Calculated properties

[DFT (PBEsol)] Au3La3SbP2H3 in R3, no. 146, same cell size and shape as La3Au3SbAs2H3 (remark: without LO-TO splitting): ω_max(Γ) = 1187 cm⁻¹
[DFT (PBEsol)] Ra2NaO6Br in Fm-3m, no. 225, same cell size and shape as NaRa2O6I: wavenumber of the lowest-lying optical phonon at the Brillouin zone centre (negative if imaginary) = 82.23 cm⁻¹, birefringence (ne − no) = 0.000
[PET-OMat-S (machine-learned potential)] Mg2SiO4 in Fd-3m: mean atomic volume = 9.7 Å³ per atom; vs measured: volume 9.36 Å³/atom (diffraction)
[PET-OMat-S (machine-learned potential)] CsAcSeTe in R3m, -2.4% uniaxial strain along [0001], other dimensions held: wavenumber of the lowest-lying optical phonon at the Brillouin zone centre (negative if imaginary) = 48.73 cm⁻¹
[MACE-MPA-0 (machine-learned potential)] AuBO2 in Cc, no. 9: formation energy from the elements = -1.54 eV atom⁻¹
[PET-OMAD-S (machine-learned potential)] GaAlLaCaSi2 in C2/m, no. 12: speed of sound (shear waves, polycrystal) = 3.030 km/s, ΘD (elastic) = 358.6 K
[DFT (PBEsol)] TaCu3S3Se in R3m, no. 160: mean atomic volume = 20.5 Å³ per atom
[MACE-MPA-0 (machine-learned potential)] ZnSiN2 in R3m: K0 = 163 GPa
[r2SCAN+rVV10] Zn6CuMn in P4/mmm, no. 123, (001) in-plane biaxial strain of +2% (remark: doubtful): spin polarisation of the electronic states near the Fermi level = -29.05 %, energy relative to the unstrained structure = 3.200 meV/atom
[hybrid DFT (HSE06)] Ti2LaKO6 in Imm2, no. 44: theoretical minimum direct energy gap = 3.549 eV
[r2SCAN+D3(BJ)] Zr3SeS5 in R3, no. 146, (0001) in-plane biaxial strain of -0.5%: theoretical minimum direct energy gap = 1.567 eV
[DFT (PBEsol)] MoTi2CN2 in I4/mmm, no. 139: mass per unit volume = 6.659 g/cc, mean nearest-neighbour distance = 2.111 Å, unit-cell parameter a = 3.004 Å, c-axis length = 12.80 Å, average distance from the Mo site to its 6 nearest neighbors = 2.142 Å
[SG4] Zr3S4Se2 in C2/m, no. 12: theoretical minimum direct energy gap = 0.548 eV
[hybrid DFT (HSE06)] In3AlS2Se4 in Cm, no. 8: wavenumber of the lowest-lying optical phonon at the Brillouin zone centre (negative if imaginary) = 40.99 cm⁻¹
[DFT (r2SCAN)] CsC8 in P6/mmm, no. 191: formation energy from the elements = -0.18 eV atom⁻¹; vs measured: CsC8 (phase not stated): formation enthalpy -20.2 kcal/mol, or -0.0973 eV/atom (298 K)
[DFT (PBEsol)] MgSrSi in F-43m, no. 216: average lattice thermal conductivity at 300 K = 4.663 W/(m K), lattice thermal conductivity (κxx + κyy + κzz)/3 at 300 K with one isotope per element = 4.700 W/(m K)
[HSE03] Sn2AgMgSr in I-4m2, no. 119, uniaxial strain ∥ [001]: -1.5%: D(E) averaged from about 0.2 eV below to about 0.2 eV above EF = 0.204 states/eV per atom, energy relative to the unstrained structure = 1.611 meV/atom, tension-positive uniaxial stress = -1.266 GPa
[DFT (r2SCAN)] K2H2I3Br in P3m1, no. 156: mass per unit volume = 2.580 g/cc, mean nearest-neighbour distance = 2.234 Å, unit-cell parameter a = 5.370 Å, c-axis length = 13.94 Å, average nearest-neighbor distance for bromine atoms = 1.642 Å, average nearest-neighbor distance for iodine atoms = 1.930 Å
[MACE-MPA-0 (machine-learned potential)] AgAuMgSr in R3m, no. 160: K0 = 36 GPa
[r2SCAN+D3(BJ)] ordered WS1.25Se0.75 in P3m1, no. 156, at 0.5 GPa: relative change in volume ΔV/V0 = -1.074 %
[DFT (PBEsol)] scheelite-type CaMoO4 in I41/a: C44 = 32.87 GPa, Poisson's ratio νH in the Hill approximation = 0.307, speed of sound (longitudinal, polycrystalline) = 5.496 km/s, speed of sound (shear waves, polycrystal) = 2.902 km/s, ΘD (elastic) = 413.1 K; vs measured: C44 36.8 GPa (powellite, single crystal, 298 K), Poisson's ratio 0.29, longitudinal speed of sound 5.601 km/s (tetragonal, single crystal, 298 K, Hill average of single-crystal constants, adiabatic, ultrasonic pulse), transverse speed of sound 3.06 km/s (293 K, Hill average from single-crystal elastic constants), Debye temperature 432.8 K (298 K, from elastic constants, Hill average from single-crystal elastic constants, ultrasonic pulse)
[DFT (r2SCAN)] Mg2SiGeSb4 in I-4, no. 82: wavenumber of the lowest-lying optical phonon at the Brillouin zone centre (negative if imaginary) = 52.34 cm⁻¹
[DD-RSH-CAM] SrInGaSe4 in I222: theoretical bandgap = 3.35 eV
[DFT (r2SCAN)] CdHgTe2 in P-4m2, 2 + 2 superlattice (remark: doubtful): lattice contribution to the c-axis thermal conductivity at 300 K = 1.036 W/(m K)
[SevenNet-0 (machine-learned potential)] YAg5Sb in P4/mmm (remark: doubtful: it relaxed to a cell whose proportions differ from the given one's by over 8%): polycrystalline shear modulus in the Voigt-Reuss-Hill approximation = 11.67 GPa, VRH Young's modulus = 33.05 GPa, C11 = 70.66 GPa, C12 = 66.63 GPa, C13 = 54.47 GPa, C33 = 103.5 GPa
[vdW-DF] Rh2Ga2Sn in P-3m1: C33 = 197.3 GPa, C44 = 15.74 GPa, Poisson's ratio νH in the Hill approximation = 0.374, speed of sound (longitudinal, polycrystalline) = 4.028 km/s, speed of sound (shear waves, polycrystal) = 1.806 km/s, ΘD (elastic) = 227.7 K
[hybrid DFT (HSE06)] Hf2VMoGa2 in P-4m2: theoretical bandgap = 0.00 eV
[hybrid DFT (HSE06)] In5Ga2P3Bi4 in R3m, no. 160: D(E) averaged from about 0.4 eV below to about 0.4 eV above EF = 0.116 states/eV per atom
[hybrid DFT (HSE06)] Sc2AlSi2 in P4/mbm (remark: doubtful: it includes the strain energy of another functional's geometry): formation energy from the elements = -0.77 eV atom⁻¹
[OFR2] cubic perovskite BaNbO3 in Pm-3m: mean atomic volume = 13.6 Å³ per atom; vs measured: volume 13.18 Å³/atom (diffraction)
[DFT (PBEsol)] ordered PtCd0.5Zn0.5 in P4/mmm, no. 123: theoretical bandgap = 0.00 eV
[DFT (PBEsol)] ordered HfTe0.5Se0.5 in Pc, no. 7: formation energy from the elements = -0.93 eV atom⁻¹